Simulation summary

Si2Ge3 [No. 160] (P = 3 GPa) was studied in HSE06 hybrid DFT, where its a equals 3.898 Å, its cell parameter along the c axis equals 47.66 Å, its crystal density equals 4.354 g/cm^3, its average nearest-neighbor distance ⟨d_NN⟩ equals 2.371 Å, its shortest bond length from Ge to its first coordination sphere equals 2.376 Å and its longest Ge–neighbour distance in the first coordination sphere equals 2.430 Å.

Ba4CaTe5 [R-3m] (+3% biaxial strain in the (0001) plane) was studied in HSE06 hybrid DFT, where its a equals 5.030 Å, its cell parameter along the c axis equals 58.19 Å, its crystal density equals 4.795 g/cm^3, its average nearest-neighbor distance ⟨d_NN⟩ equals 3.475 Å, its shortest bond length from Ba to its first coordination sphere equals 3.532 Å and its longest Ba–neighbour distance in the first coordination sphere equals 3.533 Å.

Within r2SCAN meta-GGA, Cu2Ni3Sn2 [No. 12] (-1.5% isotropic strain within the (001) plane) is found to have an a of 11.21 Å, a unit cell dimension b of 3.966 Å, a cell parameter along the c axis of 4.967 Å, a crystal density of 8.291 g/cm^3, an average nearest-neighbor distance ⟨d_NN⟩ of 2.448 Å and a shortest bond length from Sn to its first coordination sphere of 2.493 Å.

Within r2SCAN meta-GGA, CaIrAl4Si2 [No. 123] is found to have an a of 4.138 Å, a cell parameter along the c axis of 8.383 Å, a crystal density of 4.585 g/cm^3, an average nearest-neighbor distance ⟨d_NN⟩ of 2.549 Å, a shortest bond length from Ca to its first coordination sphere of 3.156 Å and a longest Ca–neighbour distance in the first coordination sphere of 3.470 Å.

Within r2SCAN meta-GGA, A15 V3Ir is found to have an a of 4.761 Å, a crystal density of 10.62 g/cm^3 and an average nearest-neighbor distance ⟨d_NN⟩ of 2.451 Å. In the lab, it shows a = 4.788 Å (experimental value quoted from ICSD 104591).

Within r2SCAN meta-GGA, In5N3As2 [No. 5] is found to have an a of 11.95 Å, a unit cell dimension b of 5.444 Å, a cell parameter along the c axis of 8.489 Å, a crystal density of 6.418 g/cm^3, an average nearest-neighbor distance ⟨d_NN⟩ of 2.272 Å and an angle β between the conventional lattice vectors a and c of 134.2 degrees.

Al4N2AsSb [P3m1] was studied in DFT (PBEsol), where its a equals 3.168 Å, its cell parameter along the c axis equals 14.59 Å, its crystal density equals 4.355 g/cm^3, its average nearest-neighbor distance ⟨d_NN⟩ equals 2.161 Å, its shortest bond length from N to its first coordination sphere equals 1.896 Å and its longest N–neighbour distance in the first coordination sphere equals 1.974 Å.

CoPt6Sn [No. 123] (+1% isotropic strain within the (001) plane) was studied in DFT (PBEsol), where its a equals 3.957 Å, its cell parameter along the c axis equals 7.773 Å, its crystal density equals 18.40 g/cm^3, its average nearest-neighbor distance ⟨d_NN⟩ equals 2.727 Å, its shortest bond length from Co to its first coordination sphere equals 2.704 Å and its longest Co–neighbour distance in the first coordination sphere equals 2.798 Å.

aluminum nitride (AlN) [No. 216] (P = 6 GPa) was studied in HSE06 hybrid DFT, where its a equals 4.326 Å, its crystal density equals 3.364 g/cm^3, its average nearest-neighbor distance ⟨d_NN⟩ equals 1.873 Å, its shortest bond length from Al to its first coordination sphere equals 1.873 Å, its longest Al–neighbour distance in the first coordination sphere equals 1.873 Å and its relative volume change equals -2.634 %. Experimentally, AlN (wurtzite, P63mc) at ambient pressure has a density of 3.25 g/cm³ (300 K). Experimentally, AlN (zincblende, F-43m) at ambient pressure has a = 4.38 Å (298 K).

Within DFT (PBEsol), delta-SnAu [P63/mmc] is found to have an a of 4.336 Å, a cell parameter along the c axis of 5.538 Å, a crystal density of 11.63 g/cm^3, an average nearest-neighbor distance ⟨d_NN⟩ of 2.815 Å and a d_min(Au–any atom) of 2.769 Å. Experimentally, it has a = 4.323, c = 5.523 Å (NiAs (B8) type, powder, X-ray diffraction) and a density of 11.74 g/cm³ (δ, NiAs type).

NbAu2 [No. 191] was studied in DFT (PBEsol), where its a equals 4.637 Å, its cell parameter along the c axis equals 2.738 Å, its crystal density equals 15.85 g/cm^3 and its average nearest-neighbor distance ⟨d_NN⟩ equals 2.698 Å. In the lab, NbAu2 (P6/mmm) shows a = 4.61, c = 2.72 Å (diffraction).

Sc2STe2 [R-3m] (+0.8% biaxial strain in the (0001) plane) was studied in r2SCAN+rVV10, where its a equals 3.958 Å, its cell parameter along the c axis equals 29.28 Å, its crystal density equals 4.730 g/cm^3, its average nearest-neighbor distance ⟨d_NN⟩ equals 2.795 Å, its shortest bond length from S to its first coordination sphere equals 2.779 Å and its longest S–neighbour distance in the first coordination sphere equals 2.779 Å.

Within HSE06+D3, HfClI3 [No. 186] (remark: doubtful: two programs disagree under rev-vdW-DF2) is found to have an a of 8.949 Å and a cell parameter along the c axis of 7.104 Å.

Within r2SCAN meta-GGA, Ta5NbSi4 [No. 83] is found to have an a of 6.691 Å, a cell parameter along the c axis of 3.506 Å, a crystal density of 11.74 g/cm^3 and an average nearest-neighbor distance ⟨d_NN⟩ of 2.532 Å.

Fe5Co2Pt [No. 160] (+3% isotropic strain within the (0001) plane) was studied in DFT (PBEsol), where its a equals 4.159 Å, its cell parameter along the c axis equals 19.56 Å, its crystal density equals 10.07 g/cm^3, its average nearest-neighbor distance ⟨d_NN⟩ equals 2.377 Å, its shortest bond length from Pt to its first coordination sphere equals 2.519 Å and its longest Pt–neighbour distance in the first coordination sphere equals 2.904 Å.

Within r2SCAN+rVV10, an ultrathin sheet of PtSeTe is found to have an a of 3.849 Å, an average nearest-neighbor distance ⟨d_NN⟩ of 2.595 Å and a vertical height h between the lowest and highest atoms of 8.779 Å.

Within r2SCAN meta-GGA, CaSrTi2O6 [No. 121] (P = 4 GPa) is found to have an a of 5.401 Å, a cell parameter along the c axis of 7.803 Å, a crystal density of 4.661 g/cm^3 and an average nearest-neighbor distance ⟨d_NN⟩ of 2.055 Å.

CdSiAsP [No. 24] was studied in r2SCAN meta-GGA, where its a equals 5.764 Å, its unit cell dimension b equals 5.846 Å, its cell parameter along the c axis equals 10.71 Å, its crystal density equals 4.534 g/cm^3 and its average nearest-neighbor distance ⟨d_NN⟩ equals 2.368 Å.

Ti3Co2NiSi3 [Cm] was studied in r2SCAN meta-GGA, where its a equals 13.15 Å, its unit cell dimension b equals 3.811 Å, its cell parameter along the c axis equals 5.698 Å, its crystal density equals 5.199 g/cm^3, its average nearest-neighbor distance ⟨d_NN⟩ equals 2.360 Å and its angle β between the conventional lattice vectors a and c equals 115.2 degrees.

Y4SiO8 [C2/m] (at 3 GPa) was studied in r2SCAN meta-GGA, where its a equals 13.61 Å, its unit cell dimension b equals 3.308 Å, its cell parameter along the c axis equals 9.772 Å, its crystal density equals 4.879 g/cm^3, its average nearest-neighbor distance ⟨d_NN⟩ equals 2.017 Å and its shortest bond length from Y to its first coordination sphere equals 2.115 Å.

Within r2SCAN meta-GGA, Tl2GeSe3 [No. 2] (-1.5% isotropic strain within the (001) plane) is found to have an a of 6.889 Å, a unit cell dimension b of 6.962 Å, a cell parameter along the c axis of 8.914 Å, a crystal density of 6.664 g/cm^3, an average nearest-neighbor distance ⟨d_NN⟩ of 2.610 Å and a shortest bond length from Ge to its first coordination sphere of 2.316 Å. In the lab, Tl2GeSe3 (P-1) shows a = 6.925, b = 6.934, c = 8.771 Å (X-ray diffraction, on the paper's own axes). In the lab, unstrained Tl2GeSe3 (triclinic, P-1) shows a density of 6.81 g/cm³ (X-ray density).

Cr2CdC [No. 8] (parallel spin alignment) was studied in DFT (PBEsol), where its a equals 4.966 Å, its unit cell dimension b equals 2.868 Å, its cell parameter along the c axis equals 6.914 Å, its crystal density equals 7.935 g/cm^3 and its average nearest-neighbor distance ⟨d_NN⟩ equals 2.172 Å.

Within HSE06 hybrid DFT, Cs2PbTe2 [No. 72] is found to have an a of 8.456 Å, a unit cell dimension b of 15.62 Å, a cell parameter along the c axis of 7.863 Å, a crystal density of 4.658 g/cm^3 and an average nearest-neighbor distance ⟨d_NN⟩ of 3.437 Å.

Within DFT (PBEsol), MnRuIrGa [No. 160] is found to have an a of 4.214 Å, a cell parameter along the c axis of 10.32 Å, a crystal density of 13.12 g/cm^3 and an average nearest-neighbor distance ⟨d_NN⟩ of 2.572 Å.